tetragonal LuPt3B (P4mm, No. 99) was studied in DFT-PBEsol, where its volume equals 15 Å3/atom.

Within DFT (r2SCAN), tetragonal TaGeP (P4/nmm, No. 129) (remark: without LO-TO splitting) is found to have a top zone-centre optical mode of 360 1/cm.

Ba2BeN2 (I4/mmm) (+0.75% uniaxial strain along [100]) was studied in GW (G₀W₀@PBE), where its calculated band-gap energy equals 1.6 eV.

Within DFT-PBEsol, monoclinic In2GaAlP4 (Pm, No. 6) ([010] axis strained uniaxially by -1%) is found to have a lowest q = 0 optical phonon frequency ν_opt (minus sign if imaginary) of 50.92 1/cm.

triclinic MgCdSn2P2As2 (P1, No. 1) (uniaxially strained by +3% along [100], zero transverse strain) was studied in PET-OMat-S (machine-learned potential), where its strain energy equals 5.342 meV atom⁻¹ and its uniaxial stress (tension positive) equals 2.055 GPa.

rhombohedral CdTlF6 (R-3, No. 148) was studied in DFT-PBEsol, where its ΔHf equals -1.6 eV/atom.

rhombohedral CdTiBr6 (R-3, No. 148) was studied in DFT-PBEsol, where its mh* (harmonic average over directions) equals 0.834 mₑ, its modulus of rigidity (Hill average) equals 14.44 GPa, its isotropic Young's modulus in the Voigt–Reuss–Hill (VRH) scheme equals 36.42 GPa, its stiffness matrix element C11 equals 41.40 GPa and its stiffness matrix element C12 equals 12.81 GPa.

orthorhombic Cu2CdGeS2Te2 (Fmm2, No. 42) was studied in DFT-PBEsol, where its B0 equals 63 GPa.

tetragonal BaAg2O2 (I41/amd, No. 141) was studied in B3PW91, where its calculated band-gap energy equals 3.4 eV.

Within SevenNet-0 (machine-learned potential), tetragonal NaGaO2 (I-42d, No. 122) is found to have a volume of 14 Å3/atom. In the lab, NaGaO2 (Pna21) shows a volume of 13.12 Å³/atom (diffraction).

Within MACE-MPA-0 (machine-learned potential), monoclinic ZnCdGa4O8 (C2/m, No. 12) is found to have a volume of 11 Å3/atom.

Within rVV10, monoclinic InGaSe2I2 (Cm, No. 8) (+0.75% equibiaxial strain in (010)) is found to have a volume of 34 Å3/atom.

tetragonal LaPt2Al2 (I4/mmm, No. 139) was studied in MACE-MPA-0 (machine-learned potential), where its modulus of rigidity (Hill average) equals 25.01 GPa, its isotropic Young's modulus in the Voigt–Reuss–Hill (VRH) scheme equals 69.35 GPa, its stiffness matrix element C11 equals 127.5 GPa, its stiffness matrix element C12 equals 77.17 GPa, its stiffness matrix element C13 equals 95.35 GPa and its stiffness matrix element C33 equals 129.0 GPa.

Within HSE06+D3(BJ), 2H-TaSe2 (under +3.38% shear between [1-100] and [0001]) is found to have a DOS near EF (about ±0.2 eV) of 0.645 states/eV per atom, a strain energy of 0.976 meV atom⁻¹ and a shear stress of 0.431 GPa.

Ca2SnGeSe4 (P2/m) was studied in B3LYP, where its calculated smallest direct gap equals 2.041 eV.

MgNi (P4/mmm) was studied in DFT-PBEsol (remark: without LO-TO splitting), where its top zone-centre optical mode equals 288 1/cm.

Within DFT (r2SCAN), hexagonal CsRbLu2O4 (P-6m2, No. 187) is found to have a ρ_calc of 7.752 g/cm^3, an average nearest-neighbour interatomic distance of 2.446 Å, a cell parameter a of 3.432 Å, a c of 13.28 Å and an average of the 6 shortest interatomic distances from the Lu site of 2.274 Å.

Within DFT-PBEsol, trigonal Ga2AlAs3 (P3m1, No. 156) (remark: without LO-TO splitting) is found to have a top zone-centre optical mode of 374 1/cm.

Cs2ThBr5I (I4mm) was studied in PET-MAD-S 1.6 (machine-learned potential), where its ΔHf equals -2.2 eV/atom.

rhombohedral In2BiTe (R-3m, No. 166) was studied in DFT (r2SCAN) (remark: without LO-TO splitting), where its top zone-centre optical mode equals 113 1/cm.

Within rVV10, monoclinic Hf3S4Te2 (C2/m, No. 12) (+1% equibiaxial strain in (100)) is found to have a cell parameter a of 15.08 Å, a unit-cell parameter b of 3.777 Å, a c of 8.995 Å, a ρ_calc of 6.261 g/cm^3, an average nearest-neighbour interatomic distance of 2.620 Å and a distance from hafnium to the closest atom in its first coordination shell of 2.517 Å.

Within PET-MAD-S 1.6 (machine-learned potential), CaLa2Zn3 (P4/mmm) is found to have a modulus of rigidity (Hill average) of 18.66 GPa, an isotropic Young's modulus in the Voigt–Reuss–Hill (VRH) scheme of 48.40 GPa, a stiffness matrix element C11 of 53.59 GPa, a stiffness matrix element C12 of 31.04 GPa, a stiffness matrix element C13 of 31.96 GPa and a stiffness matrix element C33 of 62.12 GPa.

tetragonal HfRhPtAl (I-4m2, No. 119) was studied in optB86b-vdW, where its ΔHf equals -1.0 eV/atom.

tetragonal Hf2ZrVN4 (P4mm, No. 99) was studied in hybrid DFT (HSE06) (remark: not the ground state), where its magnetization M equals 0.3 μB/atom.